DFT-LDA gives PbHgSeTe (R3m) a volume of 27 A^3/atom.

MACE-MPA-0 (machine-learned potential) gives Ta2VC3 (#71) ((001) biaxial strain, ε = -2.4%) a volume of 10 A^3/atom.

PET-OMAD-S (machine-learned potential) gives 3C-GeC a volume of 12 A^3/atom.

vdW-DF-cx predicts that LiSbTe2 (#166) ((0001) biaxial strain, ε = -3%) has a volume of 27 A^3/atom.

PET-OMat-S (machine-learned potential) gives AgCrS2 (R3m) (+2% uniaxial strain along [0001]) a volume of 19 A^3/atom. When unstrained AgCrS2 (R3m) is measured, the volume is 18.11 Å³/atom (diffraction).

PET-OMat-S (machine-learned potential) gives Fe3C (#62) a volume of 9 A^3/atom. As measured, it has a volume of 9.68 Å³/atom (180 K, diffraction).

r2SCAN meta-GGA predicts that GeSb2S2Te2 (#8) (under 0.5 GPa) has a volume of 30 A^3/atom.

PBE+D3(BJ) predicts that Mg2PCl (R3m) has a volume of 25 A^3/atom.

r2SCAN+D3(BJ)-ATM predicts that GaAl2As3 (P3m1) has a volume of 23 A^3/atom.

PET-MAD-S 1.6+D3(BJ) (machine-learned potential) predicts that ordered GaP0.4As0.6 (#44) has a volume of 21 A^3/atom.

GGA-PBE predicts that Mg2HfGeO6 (R3) (+0.75% biaxial strain in the (0001) plane) has a volume of 11 A^3/atom.

GGA-PBEsol predicts that HfZr3TiN5 (#8) (uniaxial [001] strain of +1.2%) has a volume of 11 A^3/atom.

r2SCAN+rVV10 gives PdNi2Sn (#225) a volume of 14 A^3/atom.

MACE-MPA-0 (machine-learned potential) predicts that ZrV2H4 (#88) ((110) biaxial strain, ε = +1.2%) has a volume of 9 A^3/atom.

GGA-PBEsol predicts that TaNb3As2Sb2 (#25) has a volume of 19 A^3/atom.

SCAN gives ordered NiAs0.5Sb0.5 (#187) a volume of 15 A^3/atom.

GGA-PBE gives GaAl2Sb3 (#156) a volume of 30 A^3/atom.

MACE-MPA-0 (machine-learned potential) predicts that Sr2ZrPbO6 (P4/mmm) has a volume of 15 A^3/atom.

DFT-LDA predicts that CoNi2Al3 (#123) ((001) biaxial strain, ε = +1%) has a volume of 11 A^3/atom.

revPBE+D3(BJ) gives AgAlSSe (R3m) (+1.5% biaxial strain in the (0001) plane) a volume of 23 A^3/atom.

GGA-PBE gives fluorite TiO2 (#225) a volume of 9 A^3/atom. Experiment gives TiO2 (P42/mnm) a volume of 10.41 Å³/atom (diffraction).

Stillinger-Weber (force field) gives Cd2ZnSe3 (#119) a volume of 26 A^3/atom.

GGA-PBE predicts that RuNiGe4 (#166) ((11-20) biaxial strain, ε = +2%) has a volume of 17 A^3/atom.

MACE-MPA-0 (machine-learned potential) predicts that ordered Sn0.5Si0.5C (#115) ((001) biaxial strain, ε = +0.8%) has a volume of 13 A^3/atom.